DFT results

Crystal, Symmetry, System, Method, Result, observed
Hg3Ge2O5, C2, -, DFT-HSE06, calculated band gap 1.43 eV, -
ordered Cs2Te0.5S2.5, Pmc21, -, r2SCAN+rVV10, volume 34.4 Å3/atom, -
Sb2TeI2O15, R3c, -, r2SCAN+rVV10, heat of formation -0.80 eV atom⁻¹, -
copper(I) iodide, R-3m, -, r2SCAN+D4, volume 27.3 Å3/atom, CuI (F-43m): volume 29.08 Å³/atom (diffraction)
LiSr2Rh, Fm-3m, -, DFT-PBEsol, volume 25.6 Å3/atom, -
NaSbN2, I-42d, -, DFT-r2SCAN, calculated minimum direct energy gap 1.81 eV, -
Na2LiPS4, I-42m, -, DFT-r2SCAN, ion-clamped dielectric constant 4.22, -
K2Li2SrP2, R-3m, -, r2SCAN+rVV10, volume 24.7 Å3/atom, -
chalcopyrite In0.5Ga0.5P, -, "gap: HSE06, wavelength: 1550, thickness: 500", "PBE with spin-orbit coupling, by independent particles and with the shift to HSE06's gap", electronic part of the relative permittivity at the IPA level with spin-orbit effects 9.40, -
ScNiAs, P-62m, -, r2SCAN+rVV10, ρ_calc 6.58 g/cm3; signed distance to the hull of all other phases (positive above) 39 meV per atom; cohesive energy 5.13 eV atom⁻¹; density of states at the Fermi level 0.29 per eV per atom, -
CsPN2, Cmce, -, DFT-HSE06, calculated band gap 4.06 eV, -
KBeSb, P-6m2, "temperature: 300, grain: 50, mass of: Be, mass: 65.4", "Boltzmann equation in r2SCAN, with Be's mass set to 65.4", "coherence fraction κC/(κP + κC) at 300 K from r2SCAN BTE calculations with one element's mass modified 1 %; four-phonon scattering fraction for heat-carrying modes at 300 K from the Boltzmann transport equation with r2SCAN and an altered atomic mass for one element 12 %; κ-weighted median phonon MFP at 300 K with mass substitution on one element (Boltzmann transport, r2SCAN meta-GGA) 36.6 nm; direction-averaged κL (50 nm grains, 300 K, r²SCAN phonon BTE, one element's mass changed) 3.47 W/(m K)", -
indium(III) selenide, C2/m, -, DFT-r2SCAN, volume 27.5 Å3/atom, In2Se3 (R-3m): volume 27.85 Å³/atom (diffraction)
RbHSO4, P1, -, DFT-HSE06, volume 15.8 Å3/atom, RbHSO4 (P21/c): volume 15.04 Å³/atom (diffraction)
SrAlO(BO3), Pccn, -, DFT-PBEsol, volume 13.7 Å3/atom, -
YAg3(CN)6, R-3m, -, DFT-r2SCAN, net magnetic moment μ 0.00 Bohr magnetons per atom, -
tetragonal thallium monosulfide, I4/mcm, -, DFT-HSE06, calculated band gap 1.07 eV, band gap 0.9 eV
Sr2BeO3, C2/m, -, DFT-r2SCAN, ρ_calc 4.87 g/cm3; cohesive energy 5.60 eV atom⁻¹, -
Ti2CH, R-3m, -, "PBEsol, at 300 K with vibrations", atomic volume at 300 K with phonon contributions (PBEsol) 10.07 Å3/atom, -
Ra3SnSeS3, R3m, -, "r2SCAN+rVV10, averaged at 300 K", direction-averaged hole mass 0.59 m_0, -
ZnBeTe2, P-4m2, -, DFT-HSE06, calculated band gap 2.53 eV, -
LiMnP2, P63/mmc, -, DFT-r2SCAN, volume 13.6 Å3/atom, -
CaMgGe2O6, R3, -, DFT-r2SCAN, maximum eigenvalue of the hole effective-mass tensor 9.23 m_0; energy separation between the highest and second-highest valence bands at the VBM k-point 0.31 eV; minimum energy separation to the next conduction band for states near the CBM 2.90 eV; minimum splitting between the top two valence bands near the VBM 0.07 eV; magnitude of the exchange splitting of the conduction band edge 0.00 eV; abs(Ev↑ − Ev↓) 0.00 eV, -
LaTh2Sb3, P-3m1, -, DFT-r2SCAN, heat of formation -1.26 eV atom⁻¹, -